| Compound | Symmetry | Method | Volume per atom [A^3/atom] | measured |
|---|---|---|---|---|
| LaAlTe3 | C2/m | r2SCAN+rVV10 | 33 | - |
| Rb<sub>4</sub>U<sub>3</sub>NpO<sub>12</sub> | I4/mmm, No. 139 | r2SCAN+U | 16 | - |
| CaCuF<sub>4</sub> | I4<sub>1</sub>/a, No. 88 | r²SCAN | 13 | CaCuF4 (I4/mcm): volume = 12.43 Å³/atom (diffraction) |
| CaNi<sub>2</sub>Al<sub>4</sub> | Pnma, No. 62 | r²SCAN | 16 | - |
| Mg<sub>2</sub>VPd<sub>8</sub> | C2/m, No. 12 | r²SCAN | 15 | - |
| C<sub>14</sub>H<sub>13</sub>NO<sub>4</sub> | Pc, No. 7 | r2SCAN+rVV10 | 9 | - |
| Hf<sub>6</sub>CuSn<sub>2</sub> | P-62m, No. 189 | r²SCAN | 21 | - |
| molybdenum iron boride | P4/mbm, No. 127 | r²SCAN | 11 | volume = 10.60 Å³/atom (diffraction) |
| CsNaU<sub>2</sub>O<sub>7</sub> | P4/mmm, No. 123 | r²SCAN | 18 | - |
| RbPdF<sub>5</sub> | Imma, No. 74 | r²SCAN | 17 | - |
| NH<sub>4</sub>NO<sub>3</sub> phase II | - | r2SCAN+rVV10 | 8 | NH4NO3 (P42): volume = 8.65 Å³/atom (123 K, diffraction) |
| Zr<sub>2</sub>Co<sub>3</sub>Al | P6<sub>3</sub>/mmc, No. 194 | r²SCAN | 15 | - |
| BaSrMgBi2 | Cmc21 | r2SCAN+rVV10 | 37 | - |
| Sc<sub>3</sub>Co<sub>2</sub>Cu | P4/mmm, No. 123 | r²SCAN | 16 | - |
| Sc2Pt9Ga | P4/mmm | r²SCAN | 15 | - |
| HfIr3 | Pm-3m | r²SCAN | 15 | volume = 15.13 Å³/atom (diffraction) |
| Hf<sub>4</sub>Mn<sub>7</sub>Ge<sub>6</sub> | Im-3m, No. 229 | r²SCAN | 16 | - |
| MgNiPt<sub>2</sub>O<sub>6</sub> | Cmmm, No. 65 | r2SCAN+U | 11 | - |
| RbHo(SeO4)2 | P-3 | r²SCAN | 18 | - |
| K6SbF12 | R-3 | r²SCAN | 21 | - |
| Y<sub>11</sub>Rh<sub>4</sub>In<sub>9</sub> | Cmmm, No. 65 | r²SCAN | 24 | - |
| Zr<sub>2</sub>IrSi<sub>2</sub> | P4/mbm, No. 127 | r²SCAN | 17 | - |
| G-phase V<sub>6</sub>Ni<sub>16</sub>Si<sub>7</sub> | - | r²SCAN | 11 | - |
| Hf<sub>2</sub>NbPd | P4/mmm, No. 123 | r²SCAN | 19 | - |